Calculated properties

According to PBE+D3(BJ), a neutral zirconium vacancy defect in ordered Zr0.5Ti0.5S2 in P-3m1 (24-atom cell, from the pure elements) has an E_form of 8.9 eV.
According to DFT-LDA, titanium oxybromide (TiOBr) in Pmmn has an average DOS within approximately ±0.2 eV of the Fermi level of 0.559 states/eV per atom.
At the GGA-PBE level, the (001) tetragonal tungsten disilicide surface in I4/mmm (3.9 Å film) shows a workfunction of 4.5 eV. Experimentally, WSi2 (I4/mmm) has a work function of 4.7 eV (300 K).
At the GGA-PBE level, the (100) surface of PbSi4Ge5 in I-4m2 (8.1 Å film) (remark: doubtful: the cells may differ in a second way, such as a distortion that only some of them made, so their differences needn't come from the stated change) shows a workfunction of 4.7 eV.
According to GGA-PBEsol, the (10-11) Cu3Ni2 surface in R-3m (8.6 Å film) has a surface energy γ of 2.3 J m-2.
According to PBE+D3(BJ), a neutral selenium vacancy defect (site 5 of 5) in Pt3Se5Te in P3m1 (36-atom cell, from the pure elements) has an E_form of 2.1 eV.
According to MACE-MPA-0 (machine-learned potential), the (100) surface of YAlO3 in Pnma (5.3 Å film) has a surface energy γ of 1.2 J m-2.
According to HSE, a neutral Al vacancy (site 1 of 5) in InAl5P6 in P3m1 (48-atom cell) has a calculated largest energy gap near the Fermi level of 1.521 eV and a calculated electronic gap between occupied and empty levels of 0.000 eV.
According to GLLB-SC, the (11-20) surface of CuPt-ordered Ga2PAs in R3m (6.0 Å film) has a calculated band gap of 1.1 eV. Experimentally, bulk Ga2PAs (alloy, F-43m) has a band gap of 2.0 eV (300 K).
At the HSE level, the (10-10) surface of lithium bismuthide (Li3Bi) in P6_3/mmc (8.3 Å film) shows a calculated E_g^dir of 0.379 eV.
At the GGA-PBEsol level, InGaBi2 in P-4m2 shows a mean magnitude of the group velocity on the Fermi surface of 6.847 10⁵ m/s.
At the GGA-PBEsol level, a neutral cesium vacancy defect in CsO6Os2 in I4_1/amd (36-atom cell, from the pure elements) shows an E_form of 3.6 eV.
According to r²SCAN, WMo2 in P-3m1 has a V/N of 16 Å³/atom.
At the HSE06@PBE level, a neutral oxygen vacancy defect (site 1 of 3) in ordered Ge0.25Si0.75O2 in C2/m (36-atom cell) shows a calculated largest energy gap near the Fermi level of 5.277 eV and a calculated electronic gap between occupied and empty levels of 5.277 eV.
According to SevenNet-0 (machine-learned potential), a boron-on-nitrogen substitution (next to 6 Zr) in CHf2N3Zr2 in R3m (1 in 12) has a substitution energy of 2.0 eV.
According to revPBE, the (110) CsCl-type AgLi surface in Pm-3m (6.7 Å film) has a workfunction of 3.5 eV.
At the rigid-ion Morse (force field) level, the (010) Rh2O3(II)-type aluminum oxide surface (9.6 Å film) shows a surface energy γ of 3.1 J m-2. As measured, Al2O3 (phase not stated) has a mean surface energy of 0.905 J/m² (polycrystal).
According to DFT-LDA, a 2D sheet of Bi2InSbTe6 in Cm (2 layers) (remark: doubtful) has an E_vac − E_CBM of 5.0 eV.
At the r²SCAN+rVV10 level, the (10-10) surface of D019 MoCo3 in P63/mmc (8.8 Å film) (remark: doubtful: it includes the strain energy of another functional's geometry) shows a surface energy γ of 3.1 J m-2.
According to GGA-PBE, the (010) AuPdSn8 surface in C222 (5.8 Å film) (remark: doubtful: it includes the strain energy of another functional's geometry) has a surface energy γ of 0.3 J m-2.
At the GGA-PBEsol level, HfO8SiTiZr in Pmm2 (remark: doubtful: it includes the strain energy of another functional's geometry) shows a ΔH_f of -3.0 eV atom⁻¹.
At the GGA-PBE level, the (11-20) ordered Cd0.5Hg0.5S0.75Se0.25 surface in P3m1 (10.7 Å film) shows an average nearest-neighbor distance ⟨d_NN⟩ of 2.500 Å, a z_max − z_min of the slab's atomic positions of 9.104 Å and a shortest interatomic distance of 2.359 Å.
According to PBE0@PBE, the (110) surface of tetragonal SiS2 in I-42d (13.3 Å film) has a calculated E_g^dir of 4.253 eV.
At the GGA-PBEsol level, ordered In0.2Ga0.6Al0.2P0.2As0.8 in Cm shows a calculated band gap of 0.5 eV.